Task: estimate the mBEEF result for the (110) surface of L10 FeNi (space group P4/mmm) (8.7 Å film).
Answer: net magnetic moment 1.82 μB/atom

Task: estimate the r²SCAN+D3(BJ) result for an atomically thin sheet of MnV2S6 (space group #12) (1 ML).
Answer: net magnetic moment 0.54 μB/atom

Task: estimate the r²SCAN+rVV10 result for FeCo4(110) surface (space group #87) (13.2 Å thick film).
Answer: net magnetic moment 2.11 μB/atom

Task: estimate the PBEsol result for ilmenite NiTiO3(11-20) surface (7.5 Å thick film) (remark: not the ground state).
Answer: net magnetic moment 0.40 μB/atom

Q: What does r2SCAN give for Pd5Ni(10-10) surface (space group #155) (6.7 Å thick film)?
A: The net magnetic moment is 0.47 μB/atom.

Task: estimate the r²SCAN+rVV10 result for CoCrP2(110) surface (space group #26) (8.2 Å thick film).
Answer: net magnetic moment 0.58 μB/atom

Q: What does r2SCAN give for a (001) thin film of CoNi2 (t ≈ 10 Å, outermost Ni atoms replaced with Si)?
A: The net magnetic moment is 0.83 μB/atom.

Q: What does HSE12s give for FeSeO4 (space group #31) (remark: not the ground state)?
A: The net magnetic moment is 0.67 μB/atom.

Task: estimate the MS-PBEl result for a (001) film of FeCo6Ni2 (about 10 Å thick (on the ordered crystal's own axes), with Pt for the outermost Co).
Answer: net magnetic moment 1.33 μB/atom

Task: estimate the PBEsol result for Cd4FeOTe4 (space group #82).
Answer: net magnetic moment 0.40 μB/atom

Task: estimate the r²SCAN+rVV10 result for CoNi2Cu5(11-20) surface (space group #160) (3.7 Å thick film).
Answer: net magnetic moment 0.41 μB/atom

Q: What does HISS give for a (100) thin film of WRh2Co (approximately 8 Å in thickness, {0001}-oriented with respect to the parent hexagonal axes)?
A: The net magnetic moment is 0.34 μB/atom.

Q: What does r2SCAN give for MnFe2F8 (space group #121) (remark: not the ground state)?
A: The net magnetic moment is 1.36 μB/atom.

Q: What does PBEsol give for MnAlB(010) surface (space group #12) (8.7 Å thick film)?
A: The net magnetic moment is 0.25 μB/atom.

Q: What does HSE06 give for RuNi(11-20) surface (space group #156) (5.3 Å thick film)?
A: The net magnetic moment is 1.24 μB/atom.

In the lab, Mn2CoSb (F-43m) shows a saturation moment per atom of 0.98 μB (polycrystal, 5 K, SQUID).
Q: What does HSE06 give for Mn2CoSb (space group #216) (remark: doubtful)?
A: The net magnetic moment is 1.00 μB/atom.

Task: estimate the PBEsol result for Mn2MoWPt2Ni2 (space group Fmmm) (remark: doubtful).
Answer: net magnetic moment 0.26 μB/atom

Task: estimate the r²SCAN+rVV10 result for Nb2Co3Zn2 (space group #166).
Answer: net magnetic moment 0.16 μB/atom

Task: estimate the PBEsol result for RuCo5Cu2 (space group #71).
Answer: net magnetic moment 0.95 μB/atom

Task: estimate the PBEsol result for VCo4Ga3(100) surface (space group #139) (10.0 Å thick film).
Answer: net magnetic moment 0.01 μB/atom

Q: What does r2SCAN give for Co2NiCu(100) surface (space group #119) (5.3 Å thick film)?
A: The net magnetic moment is 1.13 μB/atom.

Task: estimate the PBEsol result for TbSeO3Cl (space group #62).
Answer: net magnetic moment 1.00 μB/atom

Q: What does PBEsol give for CeSI (space group #61)?
A: The net magnetic moment is 0.33 μB/atom.

Task: estimate the r2SCAN result for Ba2SrMnS6 (space group Fm-3m).
Answer: net magnetic moment 0.38 μB/atom

Q: What does optB88-vdW give for L12-ordered CoPt3(111) surface (8.8 Å thick film)?
A: The net magnetic moment is 0.69 μB/atom.

Task: estimate the r2SCAN result for WFeIr2(100) surface (space group #139) (3.8 Å thick film).
Answer: net magnetic moment 0.69 μB/atom

Q: What does HSE06 give for antifluorite K2ReBr6 (space group #225) (remark: not the ground state)?
A: The net magnetic moment is 0.33 μB/atom.

Task: estimate the r²SCAN+D3(BJ)-ATM result for the (100) surface of VW (space group Cmmm) (13.8 Å film).
Answer: net magnetic moment 0.25 μB/atom

Task: estimate the r2SCAN result for V2CrRh5 (space group Amm2) (remark: not the ground state).
Answer: net magnetic moment 0.32 μB/atom

Task: estimate the vdW-DF2 result for the (110) surface of Sc2CoIn (space group P4/mmm) (8.9 Å film).
Answer: net magnetic moment 0.05 μB/atom

Q: What does MS0 give for PbFCl-type CeOCl (space group P4/nmm)?
A: The net magnetic moment is 0.33 μB/atom.

Task: estimate the r2SCAN result for NaCuF3(100) surface (space group #62) (8.3 Å thick film).
Answer: net magnetic moment 0.20 μB/atom